DFT-r2SCAN predicts that copper at the tantalum position (12-fold site) in B2Ta3 in P4/mbm, #127 (16.7% Cu-doped) has a lattice constant a of 6.040 Å, a lattice constant c of 3.286 Å, a mean distance from the doped site to its 12 nearest neighbours of 2.649 Å and a change in volume per atom of -4.595 %.

DFT-HSE06 gives VW3 in Immm, #71 a volume of 15.1 Å³/atom.

DFT-PBEsol predicts that ScInZnN in Cmcm has a computed band gap of 0.00 eV.

DFT-r2SCAN gives ZnReF6 in R-3 a mean electron effective mass of 2.84 m_e.

DFT-PBEsol gives FePt6V2 in P-62m, #189 (remark: not the ground state) a bulk modulus of 263 GPa.

r2SCAN+rVV10 gives Cs4H12Ni2PdPt in C2/m, #12 (remark: doubtful: it includes the strain energy of another functional's geometry) an energy of mixing from Cs2PdNiH6 and Cs2PtNiH6 in the P-3m1 structure of 8.239 meV/atom.

mTASK gives the Mg2STe (11-20) surface in R3m, #160 (film 8.5 angstroms in thickness) an ionization energy of 6.03 eV.

DFT-HSE06 gives a neutral strontium-site vacancy in AgRh3Sb4Sr2 in P-4m2, #115 (relative to the pure elements, supercell of 30 atoms) (remark: doubtful: it includes the strain energy of another functional's geometry) a formation energy of 3.87 eV.

DFT-r2SCAN predicts that the (010) surface of Y2FeC2 in C2/m (10.0 Å film) has a work function of 3.46 eV.

PET-OMat-S (machine-learned potential) gives a neutral zinc-site vacancy (site 2 of 2) in Mg2STe3Zn2 in Pm, #6 (relative to the pure elements, supercell of 32 atoms) a formation energy of 2.47 eV.

DFT-r2SCAN predicts that the Fe4Ge2Yb (100) surface in P42/mnm, #136 (film 7.1 angstroms in thickness) (remark: 4f moments left out) has a net magnetic moment of 1.31 μB/atom.

DFT-r2SCAN gives AuPd2Ta in Fmmm, #69 an elastic Debye temperature of 297.2 K.

DFT-PBEsol predicts that boron at the carbon position (site 3 of 7) in CSi in Cm, #8 (14.3% B-doped) has a density of states within about 0.4 eV of the Fermi level of 0.137 states/eV per atom.

HSE06+D3(BJ) gives a free-standing 2D crystal of Bi2InTe4 in R-3m, #166 (2 ML) a computed band gap of 0.00 eV.

PET-OMat-S (machine-learned potential) gives a neutral Pt-on-Ti antisite in TiPtSTe3 in P3m1 (24-atom cell, from the pure elements) (remark: doubtful: it includes the strain energy of another functional's geometry) a formation energy of 2.07 eV.

GFN1-xTB (tight binding) predicts that C6Si5Sn in R3, #146 has an elastic constant C13 of 80.24 GPa, an elastic constant C33 of 435.6 GPa, an elastic constant C44 of 95.53 GPa, a Poisson's ratio (Hill average) of 0.243 and a Vickers hardness (empirical estimate) of 17.98 GPa.

DFT-r2SCAN gives TiNiSi-type CoMnSi a spin polarisation near the Fermi level of -11.43 % and a largest spin moment on one atom of 3.423 μB. As measured, it has an ordered moment of 2.6 μB (for Mn, at 4.2 K, by neutron diffraction).

LAK predicts that a neutral sulfur interstitial in HRbS in Cmcm, #63 (relative to the pure elements, supercell of 24 atoms) (remark: doubtful: it includes the strain energy of another functional's geometry) has a formation energy of 0.42 eV.

DFT-PBEsol gives a neutral indium-site vacancy in Cu3In2 in P-3m1, #164 (calculated in a cell of 45 atoms) (remark: doubtful) a density of states within about 0.4 eV of the Fermi level of 0.255 states/eV per atom.

r2SCAN+rVV10 predicts that silicon at the oxygen position in delafossite CuO2Y in R-3m, #166 (6.25% Si-doped) has a net spin moment of the cell of 2 μB and a largest spin moment on one atom of 0.340 μB.

PET-OMat-S (machine-learned potential) gives Al2Fe9In10 in C2, #5 a transverse speed of sound in a polycrystal of 2.295 km/s and an elastic Debye temperature of 295.1 K.

DFT-r2SCAN predicts that Mo substituting for Mn (next to 12 Ni) in Mn2CoNi5 in P4/mmm (1 in 8) has a substitution energy of 1.04 eV.

DFT-r2SCAN predicts that the PbFCl-type FNdS (100) surface (film 5.8 angstroms in thickness) (remark: doubtful: the cell isn't fully relaxed) has a net magnetic moment of 1.00 μB/atom.

DFT-r2SCAN predicts that Rb2TeCl4I2 in I4/m has an elastic constant C33 of 16.91 GPa, an elastic constant C44 of 5.30 GPa, a Poisson's ratio (Hill average) of 0.289, a longitudinal speed of sound in a polycrystal of 2.113 km/s, a transverse speed of sound in a polycrystal of 1.151 km/s and an elastic Debye temperature of 115.5 K.